Simulation summary

Calculations on Ag3BiTe4 (I-42m) with PBEsol yield a formation enthalpy of 0.03 eV per atom.
With HISS, we obtain for HgO (I4/m) a calculated direct band gap of 3.225 eV.
Calculations on MgHg5Se4Te2 (P3m1) with PBEsol yield an elastic stiffness constant C44 of 11.05 GPa, a Poisson's ratio νH in the Hill approximation of 0.370, a longitudinal sound velocity vl (polycrystalline) of 2.945 km s⁻¹, a polycrystalline shear wave velocity of 1.337 km s⁻¹ and a Debye temperature from elastic wave velocities of 143.9 K.
Calculations on BaEu₄Li (P4/mmm, tetragonal) with SevenNet-l3i5 (machine-learned potential) yield a lowest zone-center optical phonon frequency (negative if imaginary) of 25.92 cm^-1.
Calculations on TiMoN (P4/nmm, tetragonal) with HSEsol yield a calculated bandgap of 0.00 eV.
With PBEsol, we obtain for Sc2InSe (R3m) a Debye temperature from elastic wave velocities of 322.8 K.
Calculations on CdZn3Se2STe (Cm) with PBEsol yield a G_VRH of 22.79 GPa, a polycrystalline Young's modulus (Hill) of 60.31 GPa, a highest Γ-point phonon frequency of the simulation cell of 279.5 cm^-1, a ΔE_mix vs. Cm CdZn₃S₃Te and Cm CdZn₃Se₃Te of 2.392 meV atom⁻¹, a Poisson's ratio νH in the Hill approximation of 0.323 and a longitudinal sound velocity vl (polycrystalline) of 4.032 km s⁻¹.
With r2SCAN0+SOC, we obtain for Pb₂MgS₃ (P3̄m1, trigonal) a calculated direct band gap of 1.770 eV.
Calculations on Ga₄AlAsSb₄ (R3m, rhombohedral) with r²SCAN yield a unit cell dimension a of 4.283 Å, a unit-cell parameter c of 52.43 Å, a crystal density of 5.190 g/cm3 and an avg. NN distance rNN of 2.595 Å.
With HSE06, we obtain for Cu₂HgGeTeSSe₂ (P1, triclinic) (remark: doubtful) a calculated bandgap of 0.60 eV.
Calculations on SrGeF6 (Fm-3m) (+1.2% biaxial strain in the (111) plane) with HSE06 yield a calculated direct band gap of 8.642 eV, an energy relative to the unstrained structure of 0.653 meV atom⁻¹ and an average in-plane normal stress (+ tensile, − compressive) of 0.468 GPa.
Calculations on NaLa₂TaS₄O₂ (P1, triclinic) with PBEsol yield a formation enthalpy of -2.15 eV per atom.
With r²SCAN, we obtain for InGaS₂Te (Cc, monoclinic) a formation enthalpy of -0.63 eV per atom.
Calculations on Sr₈RuIr₃ (Pm3̄m, cubic) (-1% [111] uniaxial strain) with r²SCAN yield a unit cell dimension a of 7.217 Å, a crystal density of 6.091 g/cm3, an avg. NN distance rNN of 3.100 Å, a min. Ru–1NN distance of 3.102 Å, a distance from ruthenium to the furthest atom in its first coordination sphere of 3.143 Å and a mean transverse normal strain of 0.414 %.
With MACE-MPA-0 (machine-learned potential), we obtain for Zr3IrNi2Zn3 (P-62m) a bulk modulus B0 of 136 GPa.
Calculations on CaAl₂C₂ (P3̄m1, trigonal) (biaxial ε∥ = -1.2%, (0001) plane) with PBEsol on HSE06 bands+SOC yield a directionally averaged electron mobility at 300 K of 190.3 cm² V⁻¹ s⁻¹, an average electron mobility μe parallel to the strain plane at 300 K of 252.8 cm² V⁻¹ s⁻¹, an electron mobility perpendicular to the strained plane at 300 K of 65.36 cm² V⁻¹ s⁻¹, a direction-averaged hole drift mobility at 300 K of 81.14 cm² V⁻¹ s⁻¹, a mean in-plane hole mobility at 300 K (plane of strain) of 96.40 cm² V⁻¹ s⁻¹ and an out-of-plane hole mobility at 300 K (normal to the strain plane) of 50.60 cm² V⁻¹ s⁻¹.
Experimentally, unstrained TiSe (P63/mmc) has a volume of 17.06 Å³/atom (diffraction). With r²SCAN, we obtain for TiSe (P63/mmc) (+0.5% uniaxial strain along [0001]) an average volume per atom of 17.2 Å³/atom.
With PBEsol, we obtain for Ca₂Pt₃Ag (R3̄m, rhombohedral) (keeping the Ca₂Pt₃Cu lattice) a bulk resistivity × MFP, c direction of 15.19 10⁻¹⁶ Ω m².
With PET-MAD-S 1.6 (machine-learned potential), we obtain for Nb₅Mo₃C₄ (Cm, monoclinic) a polycrystalline shear wave velocity of 3.402 km s⁻¹ and a Debye temperature from elastic wave velocities of 476.2 K.
Calculations on Ru₆ZnSi (P4/mmm, tetragonal) with LDA yield an average volume per atom of 12.9 Å³/atom.
Calculations on Ga2Se2Te (R-3m) (+0.5% biaxial strain in the (0001) plane) with r2SCAN+rVV10 yield a density of states N(E) averaged over approximately EF ± 0.2 eV of 0.261 states/eV per atom, an energy relative to the unstrained structure of 0.557 meV atom⁻¹ and an average in-plane normal stress (+ tensile, − compressive) of 0.712 GPa.
Calculations on ScAgCr₂O₈ (I4̄m2, tetragonal) (pressurized to 5 GPa) with M06 yield a calculated direct band gap of 2.587 eV.
With HSE06+D3(BJ), we obtain for InGaI₆ (C2, monoclinic) (remark: without LO-TO splitting) a highest optical phonon frequency at Γ of 184 cm^-1.
With r2SCAN+rVV10, we obtain for Y2Pt3AuAl2 (P3m1) a formation enthalpy of -1.15 eV per atom.